DFT-PBEsol run on fluorite-type lead(II) fluoride, (001) plane strained biaxially by +2.4% finished: calculated direct gap E_g,dir = 4.393 eV; vs measured: unstrained PbF2 (cubic, Fm-3m): band gap 5.0 eV
WC run on Ba2S3 (I41md), +4.5% uniaxial strain along [001] finished: calculated direct gap E_g,dir = 1.466 eV
AM05 run on InAlPSb (No. 25), in the unit cell of InGaPSb (remark: doubtful: the gap is so narrow that the bands may be crossed or inverted) finished: calculated direct gap E_g,dir = 0.120 eV
r2SCAN+D3(BJ) run on ordered Ga0.75Al0.25N (No. 166), (0001) plane strained biaxially by +1.5% finished: calculated direct gap E_g,dir = 1.723 eV; vs measured: Ga0.75Al0.25N (alloy, P63mc): band gap 3.95 eV (film, 106 nm, 300 K, spectroscopic ellipsometry)
HSE06@PBE run on ordered Cd0.5Zn0.5Te (No. 115) finished: calculated direct gap E_g,dir = 1.577 eV
HSE06@PBE run on TlGaS2, sheet, on the lattice of TlGaSe2 finished: calculated direct gap E_g,dir = 1.614 eV
HSE06@PBE run on triclinic CaGe2O5 finished: calculated direct gap E_g,dir = 4.142 eV
GW (G0W0 from PBEsol) run on ordered In0.5Al1.5O3 (No. 6) finished: calculated direct gap E_g,dir = 4.025 eV
HSE03 run on barium hydride chloride (BaHCl) (No. 194) finished: calculated direct gap E_g,dir = 4.376 eV
PBE+D3(BJ) run on tungsten disulfide (WS2) (No. 194), +3% uniaxial deformation along [11-20] finished: calculated direct gap E_g,dir = 1.662 eV; vs measured: unstrained WS2 (P63/mmc): smallest direct gap 1.98 eV (300 K, A exciton transition energy, exciton binding not added)
DFT-PBEsol run on ordered Cd0.2Zn0.8S (No. 160), (0001) plane strained biaxially by +2.4% finished: calculated direct gap E_g,dir = 1.552 eV; vs measured: Cd0.2Zn0.8S (alloy, F-43m): band gap 3.25 eV (film, 190 nm, optical absorption)
DFT-r2SCAN run on rutile (titanium dioxide), at 5 gigapascals finished: calculated direct gap E_g,dir = 2.340 eV; vs measured: TiO2 (rutile, P42/mnm) at ambient pressure: smallest direct gap 3.2 eV
HSE06@PBE run on paraelectric lithium tantalate, uniaxial [0001] strain of +2%, laterally clamped (remark: doubtful: the step to a band edge, which was taken from another method's bands, may not hold here) finished: calculated direct gap E_g,dir = 5.196 eV; vs measured: unstrained LiTaO3 (R3c): smallest direct gap 4.9 eV (298 K)
rev-vdW-DF2 run on Ge2ZnO3 (No. 99) finished: calculated direct gap E_g,dir = 1.480 eV
DFT (LDA) run on ordered Sn0.5Si0.5O2 (No. 164) finished: calculated direct gap E_g,dir = 1.560 eV
DFT-PBE run on ordered Sc0.5Ga0.5N (No. 166), in the unit cell of ScInN2 finished: calculated direct gap E_g,dir = 1.490 eV